Computed values

We ran an optimally tuned hybrid with spin-orbit coupling on thallium copper vanadium selenide (Tl₂CuVSe₄) in C2, #5 and found that its computed electronic band gap is 1.3 eV.
We ran DFT-HSE06 on CuZr2N3 in R-3m and found that its computed electronic band gap is 2.4 eV.
When ordered Bi₂Te₀.₅Se₂.₅ in P2/m, #10 is calculated with HSE06 with spin-orbit coupling, the computed electronic band gap is 0.1 eV.
We ran DFT-HSE06 on CuAlSi₂P₄ in P4̄2m, #111 and found that its computed electronic band gap is 1.2 eV.
We ran G0W0 with spin-orbit coupling on ordered ZnGa₀.₅Al₀.₅AsS in Pm, #6 and found that its computed electronic band gap is 2.5 eV.
When Cs₂S₃O₁₀ in C2/c, #15 is calculated with r2SCAN+rVV10, the computed electronic band gap is 5.9 eV.
When NaBaZrSbO₆ in P4₂/mmc, #131 is calculated with DFT-HSE06, the computed electronic band gap is 5.1 eV.
When Sr2Au2O7 in Imma is calculated with DFT-HSE06, the computed electronic band gap is 0.8 eV.
When LiInSn2N4 in I-42m is calculated with DFT-HSE06, the computed electronic band gap is 1.5 eV.
We ran DFT-HSE06 on YSc₇V₇O₂₈(NO₄) in Fmm2, #42 and found that its computed electronic band gap is 4.0 eV.
We ran DFT-HSE06 on AlZr6N4 in Cmcm and found that its computed electronic band gap is 0.0 eV.
We ran DFT-r2SCAN on CsCl-type YRh and found that its computed electronic band gap is 0.0 eV.
We ran DFT-r2SCAN on nickel zinc gallium germanide (Ni₄ZnGa₆Ge₂) in R3̄m, #166 and found that its computed electronic band gap is 0.0 eV.
Experiment gives La2TeO6 (P212121) a band gap of 4.3 eV (powder, diffuse reflectance). We ran r2SCANh on lanthanum orthotellurate (La₂TeO₆) in P321, #150 and found that its computed electronic band gap is 4.6 eV.
When PoTe₂ in Pnnm, #58 is calculated with r2SCAN+rVV10, the computed electronic band gap is 1.0 eV.
In experiments on SrCdGeS4 (Ama2), the band gap is 2.6 eV (orthorhombic). We ran DFT-HSE06 on SrCdGeS₄ in Ama2, #40 and found that its computed electronic band gap is 3.4 eV.